At the r2SCAN+rVV10 level, MgCd3S4 in P-43m shows a formation enthalpy of -1.00 eV per atom.
At the hybrid DFT (HSE06) level, CsCdScSeS2 in Cmc21 shows a formation enthalpy of -1.46 eV per atom.
According to hybrid DFT (HSE06), ordered K0.5Na0.5TaO3 in R3m, No. 160 has a formation enthalpy of -2.73 eV per atom.
At the hybrid DFT (HSE06) level, AgScHfSe2S2 in P4_122, No. 91 shows a formation enthalpy of -1.50 eV per atom.
When CdSnP2 (I-42d) is measured, the formation enthalpy is -89.8 kJ/mol. According to r2SCAN+rVV10, CdSnP2 in R3m, No. 160 has a formation enthalpy of -0.08 eV per atom.
According to DFT (r2SCAN), TaRh4Zn2 in Cmmm, No. 65 has a formation enthalpy of -0.50 eV per atom.
At the r2SCAN+U level, clinopyroxene CaFeGe2O6 shows a formation enthalpy of -2.21 eV per atom.
At the DFT (r2SCAN) level, YZrAs2 in Fd-3m, No. 227 shows a formation enthalpy of -1.55 eV per atom.
According to r2SCAN+U, LuBi2O4Cl in P4/mmm, No. 123 has a formation enthalpy of -2.28 eV per atom.
At the r2SCAN+rVV10 level, NaGaO2 in Pnma, No. 62 shows a formation enthalpy of -2.07 eV per atom.
At the DFT (PBEsol) level, Zr3Pd2N2 in R-3m, No. 166 shows a formation enthalpy of -1.22 eV per atom.
According to DFT (r2SCAN), Sc2Zr4Pb2C5 in P-3m1, No. 164 has a formation enthalpy of -0.65 eV per atom.
According to DFT (r2SCAN), La2Zr3RuSn2 in P4/mmm, No. 123 has a formation enthalpy of -0.65 eV per atom.
When SbSI (phase not stated) is measured, the formation enthalpy is -25.4 kcal/mol, or -0.367 eV/atom (vapour pressure measurement). At the r2SCAN+rVV10 level, paraelectric SbSI shows a formation enthalpy of -0.38 eV per atom.
According to DFT (r2SCAN), Pt8Al in I4/mmm, No. 139 has a formation enthalpy of -0.34 eV per atom.
At the DFT (r2SCAN) level, La2Zr3N4 in R-3m, No. 166 shows a formation enthalpy of -1.57 eV per atom.
At the r2SCAN+U level, Tm2V2O7 in P21 shows a formation enthalpy of -3.26 eV per atom.
According to DFT (r2SCAN), TiMoSb in I4/mmm, No. 139 has a formation enthalpy of -0.36 eV per atom.
According to r2SCAN+rVV10, Ni3Bi2S2 in C2/m has a formation enthalpy of -0.34 eV per atom.
In experiments on TbPO4 (I41/amd), the formation enthalpy is -1969 kJ/mol (powder, 298.15 K, oxide-melt solution calorimetry). At the r2SCAN+rVV10 level, TbPO4 in P21/c shows a formation enthalpy of -3.35 eV per atom.
At the r2SCAN+rVV10 level, BaSb2(PO4)4 in R-3, No. 148 shows a formation enthalpy of -2.24 eV per atom.
At the r2SCAN+rVV10 level, WS3 in Amm2, No. 38 shows a formation enthalpy of -0.25 eV per atom.
According to r2SCAN+U+rVV10, Ti3W(PO4)6 in R3, No. 146 has a formation enthalpy of -2.66 eV per atom.
At the DFT (r2SCAN) level, LaGaSn in P3m1 shows a formation enthalpy of -0.81 eV per atom.
At the DFT (r2SCAN) level, K2TiN2 in Ibam, No. 72 shows a formation enthalpy of -0.86 eV per atom.
According to r2SCAN+D4, H4Si3O4 in I-42d has a formation enthalpy of -1.60 eV per atom.
At the r2SCAN+rVV10 level, Ge2Se3 in Cmc2_1, No. 36 shows a formation enthalpy of -0.19 eV per atom.
At the DFT (r2SCAN) level, LiAl3ON3H in C2/m shows a formation enthalpy of -1.65 eV per atom.
At the hybrid DFT (HSE06) level, ThB2O5 in P2_1/c, No. 14 shows a formation enthalpy of -3.06 eV per atom.
At the DFT (r2SCAN) level, BaAc2Al2TiO9 in P3m1 shows a formation enthalpy of -3.52 eV per atom.
According to r2SCAN+rVV10, NaGeSiN3 in P2_1, No. 4 has a formation enthalpy of -0.83 eV per atom.
At the DFT (r2SCAN) level, LiHfPd in P4/nmm, No. 129 shows a formation enthalpy of -0.40 eV per atom.